| formula | space group | system | experiment | method | remark | result |
|---|---|---|---|---|---|---|
| Hg4Se3Te3Zn2 | Pm, #6 | (100) in-plane biaxial strain of +3% | - | DFT (PBEsol) | - | longest Zn bond length in the first coordination shell 2.703 Å; out-of-plane strain ε_⊥ for the (100) orientation -3.021 % |
| SnSiO4 | Pmn21 | +0.5% biaxial strain in the (001) plane | - | DFT (PBE) | - | computed E_g 1.70 eV |
| ScZn | Pm-3m, #221 | using the ZnEr cell parameters | - | DFT (r2SCAN) | - | density of states within about 0.2 eV of the Fermi energy 0.819 states/eV per atom; average v_F 4.224 10⁵ m/s |
| Ag6Se5Te | P3m1, #156 | (0001) in-plane biaxial strain of -4.5% | - | MACE-MPA-0 (machine-learned potential) | - | strain energy 17.37 meV atom⁻¹; mean in-plane stress (negative in compression) -2.307 GPa |
| Cu2GaO4Sc | P-3m1, #164 | ε_[0001] = +0.8%, uniaxial | - | DFT (PBEsol) | - | volume per atom 11.8 Å^3/atom |
| BiSb3Se3Te3 | R3m, #160 | (001) in-plane biaxial strain of +2.4% | - | PBE+D3(BJ) | - | lattice constant a 4.281 Å; unit-cell parameter c 56.34 Å; ρ 6.655 g/cm^3; mean nearest-neighbour (NN) spacing 2.972 Å; shortest Sb–neighbor distance in the first coordination shell 2.867 Å; longest Sb bond length in the first coordination shell 3.190 Å |
| PbHf3C3Sn | P3m1 | at 6 GPa | - | DFT (PBE) | - | computed E_g 0.00 eV |
| Ge9Si5 | R3m | +0.8% biaxial strain in the (0001) plane | - | Tersoff (force field) | - | strain energy 1.670 meV atom⁻¹; mean in-plane stress (negative in compression) 1.527 GPa |
| BiIn3 | Fm-3m, #225 | using the Li3Bi cell parameters | - | PET-OMat-S (machine-learned potential) | without LO-TO splitting | highest Γ-point phonon frequency 178 cm-1 |
| NbO4Ti | I-4m2, #119 | - | - | DFT (PBEsol) | - | density of states within about 0.2 eV of the Fermi energy 0.586 states/eV per atom; spin polarization near the Fermi level 54.01 %; largest atomic spin magnetic moment 0.384 μ_B |
| AgCo4Rh | P-6, #174 | (10-10) in-plane biaxial strain of +1.5% | - | RPBE | - | magnetic moment 1.35 μ_B/atom |
| AgNaCl2 | R-3m | - | - | LAK | doubtful: it includes the strain energy of another functional's geometry | ΔH_f -1.49 eV atom⁻¹ |
| Hf2NbCN2 | Imm2 | - | - | PET-MAD-S 1.6 (machine-learned potential) | - | bulk modulus B_0 221 GPa |
| Mg2O10Sn3Ti | Cm, #8 | (001) in-plane biaxial strain of +1.5% | - | DFT (LDA) | - | longest O bond length in the first coordination shell 2.225 Å; out-of-plane strain ε_⊥ for the (001) orientation -0.994 % |
| Ga3PAs2 | Imm2 | - | - | PET-OMat-S (machine-learned potential) | - | Debye temperature Θ_D from the average sound velocity 342.7 K |
| GeSi3 | P-4m2, #115 | biaxially strained by +2% in the (100) plane, cell otherwise fixed | Si0.75Ge0.25 (diamond-type random alloy, Fd-3m): highest zone-centre phonon = 502 cm⁻¹ (film, 300 K, Raman scattering) | Tersoff (force field) | without LO-TO splitting | highest Γ-point phonon frequency 495 cm-1 |
| Ge5N8Si | I-4, #82 | biaxially strained by +3% in the (001) plane, cell otherwise fixed | - | DFT (PBE) | - | mean in-plane stress (negative in compression) 11.63 GPa |
| Ga2ScInO6 | R3 | -3% biaxial strain in the (0001) plane | - | DFT (PBEsol) | - | volume per atom 10.5 Å^3/atom |
| 6H-CSi | - | P63mc symmetry prior to optimization | electronic permittivity = 6.7 (6H, 300 K), refractive index = 2.6 (6H, visible range), size of the birefringence = 0.043 (6-layer polytype, at 589 nm, Thibault's sodium-light value) | PBE+D3(BJ) | - | direction-averaged optical dielectric constant 7.091; directionally averaged long-wavelength refractive index 2.663; signed birefringence (n_ε − n_ω) 0.045 |
| CdTe2Zn | P-4m2, #115 | (001) in-plane biaxial strain of -1% | - | DFT (PBE) | - | computed E_g 0.72 eV |
| MgO4Zn3 | P3m1, #156 | (0001) in-plane biaxial strain of -0.8% | Mg0.25Zn0.75O (alloy, wurtzite, P63mc): band gap = 3.8 eV (film, 300 K, optical absorption) | DFT (r2SCAN) | - | computed E_g 1.67 eV |
| wurtzite CdSe | P63mc | -3% uniaxial strain along [0001] | - | DFT (PBEsol) | - | strain energy 4.710 meV atom⁻¹; axial stress under uniaxial loading (tensile positive) -1.715 GPa |
| In2PSb | R3m, #160 | - | - | DFT (r2SCAN) | - | volume per atom 30.3 Å^3/atom |
| PbSn2Te3 | P-3m1, #164 | - | - | DFT (PBEsol) | - | volume per atom 32.4 Å^3/atom |